When RbCl (Fm-3m) is measured, the Poisson's ratio is 0.29 (cubic, polycrystal, 293 K), the longitudinal speed of sound is 3.08 km/s (at 298 K), the transverse speed of sound is 1.657 km/s (NaCl structure, polycrystal, derived from elastic constants and density, VRH average) and the Debye temperature is 165 K (calorimetric, limit T to 0 K).
Q: What does DFT (PBE) give for rock-salt rubidium chloride (#225)?
A: The Poisson's ratio ν<sub>H</sub> in the Hill approximation is 0.272, the longitudinal sound velocity v<sub>l</sub> (polycrystalline) is 3.036 km/s, the polycrystalline transverse sound velocity is 1.698 km/s and the Debye temperature from elastic constants is 168.1 K.

Q: What does PBE+U give for Gd<sub>3</sub>YFe<sub>4</sub>O<sub>12</sub> (#6)?
A: The E<sub>f</sub> is -2.85 eV atom⁻¹.

Q: What does DFT (PBE) give for LiBeAs (#129) (at the lattice parameters of LiCoAs)?
A: The avg. NN distance r<sub>NN</sub> is 2.435 Å and the mean Be-site bond distance (CN = 12) is 2.605 Å.

Experimentally, LaAlO3 (R-3c) has a band gap of 5.6 eV (single crystal, optical measurement).
Q: What does HSEsol give for lanthanum aluminate (#156)?
A: The computed minimum direct band gap is 3.922 eV.

Task: estimate the DFT-LDA result for Ga<sub>3</sub>AlSb<sub>4</sub> (#38) (+1% [010] uniaxial strain).
Answer: total energy per atom referenced to zero strain 0.686 meV per atom and tension-positive uniaxial stress 0.819 GPa

Q: What does DFT (PBE) give for Cu<sub>2</sub>InGaSe<sub>4</sub> (#82) ((001) plane strained biaxially by +1%)?
A: The ε<sub>⊥</sub> (normal to the (001) plane) is -1.180 %.

Q: What does r2SCAN+rVV10 give for TiCoCuAl (#99)?
A: The D(E) averaged from about 0.2 eV below to about 0.2 eV above E<sub>F</sub> is 0.642 states/eV per atom and the ⟨v<sub>F</sub>⟩ is 3.086 10⁵ m/s.

Measurements on unstrained KMgH3 (Pm-3m) find a volume of 13.04 Å³/atom (diffraction).
Q: What does SevenNet-l3i5 (machine-learned potential) give for perovskite potassium magnesium hydride ((001) plane strained biaxially by +0.75%)?
A: The mean atomic volume is 13.2 Å³/atom.

Q: What does Tersoff (force field) give for Si<sub>5</sub>Ge<sub>3</sub> (#215) (at a pressure of 1.5 GPa)?
A: The wavenumber of the lowest-lying optical phonon at the Brillouin zone centre (negative if imaginary) is 178.8 cm^-1.

Q: What does r2SCAN meta-GGA give for Na<sub>2</sub>SiBrI<sub>5</sub> (#107)?
A: The wavenumber of the lowest-lying optical phonon at the Brillouin zone centre (negative if imaginary) is -32.29 cm^-1.

Q: What does DFT (PBE) give for Ca₄SnBi (P4mm, No. 99) (using the Ca₄AlBi cell parameters)?
A: The computed bandgap is 0.00 eV.

Q: What does PET-OMAD-S (machine-learned potential) give for VRe4 (Fmmm)?
A: The mean atomic volume is 14.3 Å³/atom.

Task: estimate the DFT (PBE) result for InAlSb<sub>2</sub> (#160) (uniaxial [0001] strain of -3%, laterally clamped).
Answer: avg. NN distance r<sub>NN</sub> 2.704 Å, d<sub>min</sub>(Sb–first shell) 2.645 Å and maximum first-shell bond length around antimony 2.818 Å

Q: What does PET-OMat-S (machine-learned potential) give for double perovskite Ba<sub>2</sub>ZnMoO<sub>6</sub>?
A: The mean atomic volume is 13.8 Å³/atom.

Q: What does DFT (PBE) give for artroeite (H<sub>2</sub>PbAlO<sub>2</sub>F<sub>3</sub>) ((001) plane strained biaxially by +2.4%)?
A: The maximum first-shell bond length around oxygen is 0.981 Å and the ε<sub>⊥</sub> (normal to the (001) plane) is -1.397 %.

Task: estimate the MS2 result for YLuO<sub>3</sub> (#194).
Answer: computed bandgap 3.54 eV